First-principles data

ordered W<sub>0.25</sub>Mo<sub>0.75</sub> (space group C2/m, monoclinic) (-0.5% equibiaxial strain in (010)) was studied in PET-OMat-S (machine-learned potential), where its energy relative to the unstrained cell equals 1.092 meV/atom and its mean in-plane stress, positive in tension equals -2.225 GPa.
SrPbZr2O6 (space group Pmm2) was studied in DFT-PBE, where its lowest optical phonon at the zone centre (negative if imaginary) equals 48.83 cm⁻¹.
HfSiO4 (space group I-4m2) (+1.5% biaxial strain in the (001) plane) was studied in DFT (LDA), where its calculated band gap equals 4.01 eV. In experiments on unstrained HfSiO4 (amorphous), the band gap is 6.0 eV.
Mg2SSe (space group P4/mmm) (-1.5% uniaxial strain along [110]) was studied in HSE06@PBE, where its calculated band gap equals 3.10 eV.
Pd<sub>3</sub>Rb<sub>2</sub>Te<sub>4</sub> (space group Fddd, orthorhombic) was studied in DFT-PBE, where its volume equals 33.3 Å³/atom.
Within SevenNet-0 (machine-learned potential), PtMn<sub>3</sub>N (space group R-3m, rhombohedral) is found to have a volume of 12.3 Å³/atom. Measurements on PtMn3N (Pm-3m) find a volume of 12.53 Å³/atom (diffraction).
ordered TaHf<sub>0.5</sub>Ti<sub>0.5</sub>O<sub>4</sub> (space group Immm, orthorhombic) was studied in DFT-PBE (remark: doubtful: it includes the strain energy of another functional's geometry), where its formation energy equals -2.89 eV/atom.
Within PET-OMAD-S (machine-learned potential), PbGeO<sub>3</sub> (space group Cm, monoclinic) (uniaxial strain ∥ [100]: -1%) is found to have an energy relative to the unstrained cell of 0.180 meV/atom and a uniaxial stress, positive in tension of -0.375 GPa.